DFT results

r²SCAN gives hexagonal La2Mn2I (space group #194) a largest atomic magnetic moment of 3.50 Bohr magnetons, a magnetization of 0.00 T, an abs(P(E_F)) of 0.0 % and an energy by which FM order is favored over the best competing order of -300 meV per magnetic atom. r²SCAN predicts that cubic Pd3Al (space group #221) has a modulus of rigidity of 55 GPa and a Young modulus of 149 GPa. HSE06 predicts that BaSiF6 (space group R-3) has a theoretical minimum direct band gap of 10.51 eV. r²SCAN gives hexagonal Zr5MnGa3 (space group #193) a density of 6.86 g/cm^3, a ΔE vs. competing phases of 79 meV atom⁻¹, a crystal binding energy relative to isolated atoms of 4.93 eV per atom and a density of states at the Fermi energy of 0.74 per eV per atom. r²SCAN gives monoclinic MgZnSbN3 (space group #9) a formation enthalpy of -0.25 eV per atom. HSE06 gives In2Si2O7 (space group C2/m) a theoretical minimum direct band gap of 4.79 eV. HSE06 predicts that monoclinic LuBiO2Se (space group #11) has a theoretical minimum direct band gap of 3.24 eV. r²SCAN gives cubic Li4RhF7 (space group #216) a net magnetization of 0.00 μB per atom. PBE predicts that cubic V7Ga (space group #229) has an atomic volume of 13.6 Å3/atom. G₀W₀@r2SCAN predicts that orthorhombic barium disilicate (start: r²SCAN) has a lowest direct r2SCAN+G0W0 bandgap of 8.16 eV and a lowest direct bandgap relative to the fundamental bandgap (one-shot GW from r2SCAN) of 0.17 eV. PBE gives orthorhombic BaSrCr2Se4 (space group #59) a formation enthalpy of -1.16 eV per atom. r2SCAN+rVV10 gives SbAsP2 (space group P212121) a formation enthalpy of 0.06 eV per atom. r²SCAN predicts that orthorhombic NbICl3 (space group #44) has a high-frequency dielectric constant ε_∞ (r2SCAN) of 6.67. r²SCAN gives hexagonal LiAuF2 (space group #194) a density of 8.42 g/cm^3 and a crystal binding energy relative to isolated atoms of 3.68 eV per atom. r²SCAN gives cubic Ti4Fe3Cu (space group #229) a largest atomic magnetic moment of 1.85 Bohr magnetons, a magnetization of 0.04 T and an abs(P(E_F)) of 27 %. r²SCAN predicts that monoclinic MgCoO2 (space group #12) has a net magnetization of 0.15 μB per atom. r2SCAN+rVV10 gives BeP2O6 (space group Fdd2) a net magnetization of 0.00 μB per atom. r2SCANh gives trigonal RbSb(AsO4)2 (space group #147) a theoretical minimum direct band gap of 4.50 eV, a theoretical E_g (with SOC) of 4.32 eV, a density of 4.19 g/cm^3 and a ΔE vs. competing phases of -12 meV atom⁻¹. HSE06 predicts that rhombohedral boron subarsenide (B6As) (space group #166) has a theoretical minimum direct band gap of 3.54 eV. When B6As (R-3m) is measured, the smallest direct gap is 3.46 eV (film, room-temperature spectroscopic ellipsometry). r²SCAN predicts that tetragonal LiCo2FeS4 (space group #82) has a formation enthalpy of -0.72 eV per atom. PBE predicts that hollandite KIr4O8 (space group #87) has an atomic volume of 12.5 Å3/atom. When it is measured, the volume is 12.23 Å³/atom (110 K, diffraction). r²SCAN predicts that monoclinic LiPr2IrO6 (space group #14) has a formation enthalpy of -2.53 eV per atom. r2SCAN+U predicts that triclinic CaNi(SeO3)2 (space group #2) has a density of 4.03 g/cm^3. HSE06 gives tetragonal LiErTe2 (space group #141) (remark: 4f levels left out) a theoretical VBM–CBM gap of 1.53 eV. r²SCAN predicts that hexagonal Ni3Pd3In2Si (space group #189) has a K_0 of 144 GPa. r²SCAN predicts that tetragonal Mn6Pt7Ga2 (space group #107) has a largest atomic magnetic moment of 4.07 Bohr magnetons, a magnetization of 0.00 T, an abs(P(E_F)) of 0.0 % and an energy by which FM order is favored over the best competing order of -138 meV per magnetic atom. r²SCAN predicts that Zn4Fe4N7 (space group F-43m) has an atomic volume of 12.2 Å3/atom. r2SCAN+U predicts that KVMoF6 (space group P4/nmm) has a largest atomic magnetic moment of 2.23 Bohr magnetons, a magnetization of 0.00 T and an energy by which FM order is favored over the best competing order of -44 meV per magnetic atom. r²SCAN predicts that α-vanadium(V) oxide (space group #59) has a modulus of rigidity of 35 GPa and a Young modulus of 88 GPa. HSE06 gives cubic Zr3Ni3Sb4 (space group #220) a theoretical minimum direct band gap of 0.88 eV. HSE06 gives rhombohedral LuYCl6 (space group #146) a theoretical minimum direct band gap of 6.38 eV. r2SCAN+rVV10 gives monoclinic Co2PdTa4Se12 (space group #12) a formation enthalpy of -0.77 eV per atom.